Computed values

chalcopyrite cadmium silicon diphosphide by PBEsol -> cell volume per atom 20.9 A^3/atom
Ag5Cu4 in P-3m1, neutral nitrogen interstitial defect, Cu-rich case, periodic cell with 36 atoms by TM (remark: doubtful: it includes the strain energy of another functional's geometry) -> defect formation enthalpy ΔH_f 0.86 eV
(1 1 0)-oriented Nb5Ru surface in P4/mmm, 6.8 Å thin film by r2SCAN -> mean NN distance 2.733 Å, film thickness (nucleus to nucleus) 4.611 Å, separation of the closest pair of atoms 2.565 Å
low cristobalite (silicon dioxide), (0 0 1) face, 7.0 Å thin film by N12-SX -> calculated lowest direct band-gap energy E_dir 5.545 eV; vs observed: bulk SiO2 (P42/mnm): optical gap 8.75 eV (single crystal, 290 K, optical absorption threshold)